[PBE+U] Ir2MnF12 (I-42d): largest single-site spin moment (m_max) = 4.660 μ_B
[DFT-HSE06] orthorhombic Cd2MnO4 (Fmmm, No. 69), under 7.5 GPa: largest single-site spin moment (m_max) = 2.808 μ_B
[PBE+U] double perovskite Ba2NiMoO6 (Fm-3m): largest single-site spin moment (m_max) = 1.738 μ_B [lab value: ordered moment = 2.04 μB (for Ni, neutron powder diffraction)]
[PBE+U] triclinic Fe3NiCr8O16 (P1, No. 1): largest single-site spin moment (m_max) = 3.700 μ_B
[DFT-r2SCAN] monoclinic NaFeSn2O6 (C2/c, No. 15), opposite spins on successive (001) layers: largest single-site spin moment (m_max) = 4.099 μ_B, energy difference E − E(FM start) = -23.05 meV per Fe atom
[DFT-HSE06] cubic SrCo3O4 (Pm-3m, No. 221): largest single-site spin moment (m_max) = 2.732 μ_B
[DFT-r2SCAN] monoclinic Sr2SnRuO6 (C2/m, No. 12): largest single-site spin moment (m_max) = 1.482 μ_B
[PBEsol+U] rhombohedral nickel monoxide (R-3m, No. 166): largest single-site spin moment (m_max) = 1.663 μ_B [lab value: ordered moment = 2 μB (rhombohedral, for Ni, neutron diffraction)]
[DFT-PBE] hexagonal Ta4Cr3Mn5 (P-6m2, No. 187): largest single-site spin moment (m_max) = 1.050 μ_B
[DFT-PBEsol] tetragonal potassium trifluoroferrate(II) (I4/mcm, No. 140) (remark: doubtful): largest single-site spin moment (m_max) = 3.385 μ_B [lab value: KFeF3 (perovskite, Pm-3m): ordered moment = 4.4 μB (for Fe, neutron diffraction)]
[mBJ] triclinic Na2H4NiSe2O10 (P-1, No. 2), ε_biax = -2% in the (100) plane: largest single-site spin moment (m_max) = 1.837 μ_B
[DFT-r2SCAN] tetragonal Sr4FeV2O10 (I4/mmm, No. 139): largest single-site spin moment (m_max) = 3.940 μ_B
[DFT-r2SCAN] olivine-type lithium manganese arsenate, +1% axial strain in the [001] direction (remark: not the ground state): largest single-site spin moment (m_max) = 4.222 μ_B
[PBE+U] orthorhombic AgCoSn2O6 (C222, No. 21): largest single-site spin moment (m_max) = 3.000 μ_B
[DFT-PBE] monoclinic V6Ni11B4C (C2/m, No. 12): largest single-site spin moment (m_max) = 0.150 μ_B
[DFT-PBEsol] FeNiO2 (C2/m), -2.25% uniaxial strain along [010], other dimensions held: largest single-site spin moment (m_max) = 3.263 μ_B, E_strain = 3.691 meV atom⁻¹, uniaxial stress (+ tensile, − compressive) = -5.894 GPa